| Compound | Symmetry | Theory | Bulk modulus [GPa] | experiment |
|---|---|---|---|---|
| wurtzite MgSe | P63mc | PBE+D3(BJ) | 50 | MgSe (Fm-3m): bulk modulus 62.8 GPa (powder, energy-dispersive X-ray diffraction under pressure) |
| As2B5P2Sb | I-4m2 | GFN1-xTB (tight binding) | 153 | - |